Compound & Space group & Case & Functional & Volume [Å³/atom] & experiment \\
\hline
alpha-Ga & - & - & r2SCAN & 19.2 & volume 19.59 Å³/atom (diffraction) \\
rhombohedral ordered GeS0.5Te0.5 & R3m & biaxially strained by +0.5% in the (0001) plane & rev-vdW-DF2 & 23.9 & - \\
HfZrN2 & P-6m2 & - & PBE & 11.9 & - \\
trigonal hafnium titanium silicide (Hf2TiSi3) & P-3m1 & - & PBEsol & 17.6 & - \\
rhombohedral HNSr2 & R-3m & - & PET-OMAD-S (machine-learned potential) & 19.1 & - \\
trigonal scandium copper sulfide (ScCuS2) & P3m1 & - & LDA & 17.0 & volume 18.40 Å³/atom (diffraction) \\
cubic ordered Cd0.25Zn0.75O & P-43m & - & PBE+D3(BJ) & 12.9 & - \\
C15 TaV2 & - & - & r2SCAN & 14.9 & volume 15.29 Å³/atom (diffraction) \\